DFT results

DFT-HSE06 predicts that InAl2P3 in P3m1 (+0.5% biaxial strain in the (0001) plane) has a calculated band gap of 2.01 eV.
DFT-HSE06 predicts that ordered AlSi0.25Ge0.75P in Cm (-2% biaxial strain in the (001) plane) has a calculated band gap of 1.14 eV.
HSE12 predicts that F3NSr3 in Pm-3m has a calculated band gap of 2.58 eV.
SCAN predicts that ordered LiBeP0.5As0.5 in P4mm has a calculated band gap of 1.40 eV.
WC gives wurtzite OZn (-1% uniaxial strain along [1-100]) a calculated band gap of 0.68 eV. Experiment gives unstrained OZn (P63mc) a band gap of 3.2 eV (bulk).
DFT-HSE06 gives Ba3SSe2 in Immm a calculated band gap of 2.92 eV.
GW (G0W0 from r²SCAN) predicts that Be3CdSe4 in P-43m has a calculated band gap of 3.93 eV.
DD-r²SCANH gives ordered Ga0.6Al0.4Sb in R3m a calculated band gap of 0.95 eV. Experiment gives Ga0.6Al0.4Sb (alloy, F-43m) a band gap of 1.16 eV (300 K, cast ingot, p-type 8.6e17 to 2.8e18 cm-3, optical).
RS-DDH gives AgI in P-3m1 a calculated band gap of 3.12 eV. When AgI (P63mc) is measured, the band gap is 2.8 eV.
DFT-r2SCAN gives CaNPt in P42/mmc (+1.5% biaxial strain in the (110) plane) a calculated band gap of 0.00 eV.
DFT-HSE06 gives SnS2 in Fd-3m (+3.6% shear strain between [001] and [110]) a calculated band gap of 1.97 eV. Experimentally, unstrained SnS2 (P-3m1) has a band gap of 2.28 eV (single crystal, XPS and inverse photoemission).
DFT-HSE06 gives Ba2NbO6Ti in Fm-3m a calculated band gap of 0.00 eV.
DFT-HSE06 predicts that Al3AuRu2 in P4/mmm (on the lattice of Ru2CuAl3) has a calculated band gap of 0.00 eV.
DFT-PBEsol predicts that Al7Ru2 in P-31m has a calculated band gap of 0.00 eV.
DFT-HSE06 gives CdInPS in R3m a calculated band gap of 1.38 eV.
DFT-r2SCAN gives In2Mg in C2/c (remark: doubtful) a calculated band gap of 0.00 eV.
HSE12s gives AgAlSnTe4 in I-4 a calculated band gap of 1.31 eV.
PBE0 predicts that ordered Ge0.5Si0.5O2 in I41md (-1% uniaxial strain along [110]) has a calculated band gap of 6.05 eV.
MGGAC gives Al4As4Ga2NP in Cm (+3% shear strain between [001] and [010]) a calculated band gap of 1.31 eV.
DD-r²SCANH gives CCuNSe in R3m a calculated band gap of 3.66 eV.
DFT-HSE06 predicts that Al3AsNP in Imm2 has a calculated band gap of 1.21 eV.
DFT-r2SCAN predicts that Ca2GeO4 in Fddd has a calculated band gap of 4.32 eV.
DD-r²SCANH gives CsRb2Ir3Se6 in Cm a calculated band gap of 2.02 eV.
DFT-HSE06 gives CaHOF in R3m a calculated band gap of 6.69 eV.
DFT-HSE06 gives Pb6S5Se in C2/m a calculated band gap of 0.73 eV.
DFT-r2SCAN predicts that Sr3Zn3BiAs2H3 in R3 (at 10 GPa) has a calculated band gap of 1.46 eV.
M05-2X gives BaB2HfO6 in R-3 (+2% uniaxial strain along [11-20], other dimensions held) a calculated band gap of 9.60 eV.
DFT-PBEsol predicts that Ba2IrO4 in I4/mmm (+3.6% shear strain between [100] and [001]) has a calculated band gap of 0.00 eV. Measurements on Ba2IrO4 (I4/mmm) find a band gap of 0.11 eV (film, 295 K, optical absorption edge).
r²SCAN+rVV10 predicts that Bi4P2S3 in P-3m1 has a calculated band gap of 0.89 eV.
DFT-HSE06 gives Ag3Al2Cd3 in P-62m a calculated band gap of 0.00 eV.
TPSSh gives Na2LiTaS4 in P-42m (+2% uniaxial strain along [100], other dimensions held) a calculated band gap of 4.03 eV.
GW (G0W0 from r²SCAN) gives PRhSe in P213 a calculated band gap of 1.83 eV.